According to HISS, PbBa (space group P-1, no. 2) has a D(E) averaged from about 0.2 eV below to about 0.2 eV above E_F of 0.343 states/eV per atom.

At the r2SCAN meta-GGA level, GaAlZr6P (space group P-6, no. 174) shows a D(E) averaged from about 0.2 eV below to about 0.2 eV above E_F of 0.831 states/eV per atom.

At the LDA+U level, ReCoS4 (space group Cmmm, no. 65) shows a D(E) averaged from about 0.2 eV below to about 0.2 eV above E_F of 0.769 states/eV per atom.

At the HSE06 hybrid DFT level, WCo7 (space group Fm-3m) (+1% biaxial strain in the (001) plane) shows a D(E) averaged from about 0.2 eV below to about 0.2 eV above E_F of 0.451 states/eV per atom, an electron spin polarization in an energy window around E_F of 50.12 % and a maximum site-projected spin moment of 1.905 μ_B.

At the HSE06 hybrid DFT level, Au2Co7 (space group P-31m, no. 162) shows a D(E) averaged from about 0.2 eV below to about 0.2 eV above E_F of 0.300 states/eV per atom, an electron spin polarization in an energy window around E_F of -38.09 % and a maximum site-projected spin moment of 2.183 μ_B.

According to r2SCAN meta-GGA, SmFe2C2 (space group I4/mmm) (+1.5% biaxial strain in the (100) plane) (remark: doubtful) has a D(E) averaged from about 0.2 eV below to about 0.2 eV above E_F of 0.955 states/eV per atom, an electron spin polarization in an energy window around E_F of 67.19 % and a maximum site-projected spin moment of 5.328 μ_B.

According to TM, Nb4Ta3Mo2 (space group P-3m1) (at 2 GPa) (remark: doubtful) has a D(E) averaged from about 0.2 eV below to about 0.2 eV above E_F of 1.017 states/eV per atom.

At the DFT (PBEsol) level, Zr2LaMg3 (space group P4/mmm, no. 123) shows a D(E) averaged from about 0.2 eV below to about 0.2 eV above E_F of 1.115 states/eV per atom.

According to DFT (PBEsol), Fe2C (space group I4/mcm) (at 12 GPa) has a D(E) averaged from about 0.2 eV below to about 0.2 eV above E_F of 0.970 states/eV per atom, an electron spin polarization in an energy window around E_F of -20.12 %, a maximum site-projected spin moment of 1.479 μ_B, a MAE (positive for easy axis) of -0.003 meV atom⁻¹, a K_u of -0.059 MJ/m³ and an orbital magnetic moment of the most magnetic element of 0.021 μ_B.

According to r2SCAN-L, BiSnCaBaO6 (space group F-43m, no. 216) has a D(E) averaged from about 0.2 eV below to about 0.2 eV above E_F of 0.113 states/eV per atom.

At the MGGAC level, CuTiSc (space group P4/nmm, no. 129) shows a D(E) averaged from about 0.2 eV below to about 0.2 eV above E_F of 1.222 states/eV per atom.

According to revTPSS, MnNb2Zr (space group P4/mmm, no. 123) has a D(E) averaged from about 0.2 eV below to about 0.2 eV above E_F of 0.962 states/eV per atom and a mean magnitude of the group velocity on the Fermi surface of 3.500 10⁵ m/s.

At the LAK level, Ni2Pt2GeSi3 (space group Pm, no. 6) shows a D(E) averaged from about 0.2 eV below to about 0.2 eV above E_F of 0.248 states/eV per atom.

At the SG4 level, Au3Cu2La2 (space group C2/m, no. 12) (at 1 gigapascals) shows a D(E) averaged from about 0.2 eV below to about 0.2 eV above E_F of 0.605 states/eV per atom.

At the DFT (PBEsol) level, RhSrBaSi (space group R3m, no. 160) shows a D(E) averaged from about 0.2 eV below to about 0.2 eV above E_F of 1.004 states/eV per atom.

According to DFT (PBEsol), Co3GaAl2In (space group C2/m) (-4.5% biaxial strain in the (001) plane, other dimensions held) has a D(E) averaged from about 0.2 eV below to about 0.2 eV above E_F of 0.531 states/eV per atom, an electron spin polarization in an energy window around E_F of -1.83 %, a maximum site-projected spin moment of 0.246 μ_B and an average in-plane stress (σ_xx + σ_yy)/2 (tensile > 0) of -22.16 GPa.

At the r2SCAN+rVV10 level, CoHf6Se2 (space group P-62m, no. 189) (+2.4% strain applied along the [1-100] axis) shows a D(E) averaged from about 0.2 eV below to about 0.2 eV above E_F of 0.480 states/eV per atom, a strain energy of 5.288 meV atom⁻¹ and an applied uniaxial stress (σ > 0 for tension) of 3.924 GPa.

Experiment gives CoFe0.5Al0.5 (Pm-3m) an ordered moment of 2.68 μB (film, 10 nm, for Fe, 300 K, XMCD sum rules). At the TM level, L21 AlFeCo2 shows a D(E) averaged from about 0.2 eV below to about 0.2 eV above E_F of 0.212 states/eV per atom, a mean magnitude of the group velocity on the Fermi surface of 7.392 10⁵ m/s, an electron spin polarization in an energy window around E_F of 93.59 % and a maximum site-projected spin moment of 2.738 μ_B.

At the r2SCAN+SOC level, Al2Rh4FeMg (space group P4/mmm, no. 123) shows a D(E) averaged from about 0.2 eV below to about 0.2 eV above E_F of 0.180 states/eV per atom, a maximum site-projected spin moment of 3.386 μ_B and a maximum absolute m_orb over all atomic sites of 0.049 μ_B.

According to r2SCAN meta-GGA, AlPt2Mg (space group P4/mmm, no. 123) (+1% strain applied along the [001] axis) has a D(E) averaged from about 0.2 eV below to about 0.2 eV above E_F of 0.253 states/eV per atom, a mean magnitude of the group velocity on the Fermi surface of 8.254 10⁵ m/s, a strain energy of 0.593 meV atom⁻¹ and an applied uniaxial stress (σ > 0 for tension) of 1.390 GPa.

According to DFT (PBEsol), ZnFe (space group P4/mmm, no. 123) has a D(E) averaged from about 0.2 eV below to about 0.2 eV above E_F of 0.475 states/eV per atom, a mean magnitude of the group velocity on the Fermi surface of 4.785 10⁵ m/s, an electron spin polarization in an energy window around E_F of -33.53 % and a maximum site-projected spin moment of 2.315 μ_B.

At the SCAN+rVV10 level, BiCuAg (space group I4/mmm, no. 139) (+1.2% strain applied along the [100] axis) shows a D(E) averaged from about 0.2 eV below to about 0.2 eV above E_F of 0.422 states/eV per atom, a strain energy of 0.633 meV atom⁻¹ and an applied uniaxial stress (σ > 0 for tension) of 0.879 GPa.

According to LDA (VWN), SnHg3Se2Te2 (space group P4/mmm, no. 123) has a D(E) averaged from about 0.2 eV below to about 0.2 eV above E_F of 0.434 states/eV per atom.

At the LAK level, TaTiO4 (space group I-4m2, no. 119) ((001) biaxial strain, ε_∥ = +1.6%, ε_⊥ = 0) shows a D(E) averaged from about 0.2 eV below to about 0.2 eV above E_F of 0.251 states/eV per atom, an electron spin polarization in an energy window around E_F of 73.47 % and a maximum site-projected spin moment of 0.725 μ_B.